Simulation summary

DFT-PBEsol run on double perovskite Cs2AgInF6 (Fm-3m), (110) surface, 6.4 Å film finished: specific surface energy = 0.29 J/m^2
DFT-PBEsol run on TiH2, (101) film, about 8 Å thick, with F for the outermost H finished: thickness excluding van der Waals radii = 7.392 Å, nearest-neighbour separation between a substitutional atom and the host film = 2.112 Å
DFT-PBE run on CN4Ti4V (R3m, no. 160) finished: lattice parameter along the a axis = 2.998 Å, unit-cell parameter c = 36.70 Å
DFT-PBEsol run on C3Ge5 (P-43m, no. 215) finished: E_f = 0.59 eV atom⁻¹
rev-vdW-DF2 run on Ge2S2SeSn2Te (Pm, no. 6) finished: volume = 25.6 Å3/atom
DFT-PBE run on HfTaNbC3 (I4mm), (110) surface, 4.5 Å film finished: specific surface energy = 1.71 J/m^2
PET-OMAD-S (machine-learned potential) run on HfN3Ti2(10-10) slab (P-3m1, no. 164), 5.4 Å thick film finished: specific surface energy = 3.03 J/m^2
DFT-PBE run on C2SiV(11-20) slab (R3m, no. 160), 9.3 Å thick film finished: density of states within about 0.2 eV of the Fermi energy = 0.437 states/eV per atom
HSE06+D3(BJ) run on CdO2Zn(11-20) slab (P3m1, no. 156), 10.1 Å thick film finished: theoretical minimum direct band gap = 2.019 eV
HSE06@PBE run on B1 MgS finished: theoretical band gap = 3.82 eV
DFT-PBEsol run on MgSiO3, (100) film, about 10 Å thick (on the ordered crystal's own axes), with Ge for the outermost Si finished: nearest-neighbor distance averaged over all atoms = 1.808 Å, thickness excluding van der Waals radii = 9.467 Å, nearest-neighbour separation between a substitutional atom and the host film = 1.737 Å
DFT (LDA) run on NaCl-type CaSe(001) slab, 8.8 Å thick film finished: ionisation energy = 5.07 eV
DFT (LDA) run on TiWCN (P3m1) (remark: without LO-TO splitting) finished: top zone-centre optical mode = 752 cm^-1
HSE06@PBE run on W3MoS6Se2 (P3m1) finished: theoretical maximum gap around the Fermi energy = 1.237 eV, theoretical highest occupied to lowest unoccupied eigenvalue gap = 1.237 eV
BLYP run on CHf3N2 (P-3m1, no. 164), phosphorus at the carbon position (P_{C}), site fraction 1/4 (remark: doubtful: it includes the strain energy of another functional's geometry) finished: substitution energy = 2.16 eV
MACE-MPA-0 (machine-learned potential) run on AlCoMnSi (F-43m, no. 216) finished: E_f = -0.45 eV atom⁻¹
PBE+D3 run on Na2Ga2Se3 (C2/m), Cl substituting for Se (site 1 of 2), 1 in 12 (remark: doubtful: the moment doesn't fit the electron count, so bands are partly filled on this k-mesh) finished: total spin moment ms of the cell = 0.875 Bohr magnetons, maximum local spin moment = 0.301 Bohr magnetons
HSE06@PBE run on Ge2Si (P-1, no. 2), tin at the germanium position (Sn_{Ge}) (site 3 of 4), site fraction 1/16 finished: theoretical maximum gap around the Fermi energy = 0.741 eV, theoretical highest occupied to lowest unoccupied eigenvalue gap = 0.741 eV
DFT (LDA) run on NaTl-type LiZn (Fd-3m), Cd substituting for Zn, 1 in 16 finished: density of states within about 0.4 eV of the Fermi energy = 0.290 states/eV per atom
r²SCAN+rVV10 run on MgSn5O6 (Cm), neutral O vacancy (site 2 of 3), 36-atom cell, from the pure elements (remark: doubtful: it includes the strain energy of another functional's geometry) finished: formation energy = 4.80 eV
HSE06@PBE run on S7SeSn4 (R3m, no. 160) finished: theoretical maximum gap around the Fermi energy = 1.708 eV, theoretical highest occupied to lowest unoccupied eigenvalue gap = 1.708 eV
DFT-PBE run on CdO3Zn2(100) slab (C2, no. 5), 15.3 Å thick film finished: specific surface energy = 0.78 J/m^2
DFT-PBE run on BiSb(010) slab (P2_1/m, no. 11), 6.7 Å thick film finished: ionisation energy = 4.50 eV
DFT-PBEsol run on AlPO4 (P21) finished: volume = 14.1 Å3/atom; vs experiment: AlPO4 (P3121): volume 12.89 Å³/atom (diffraction)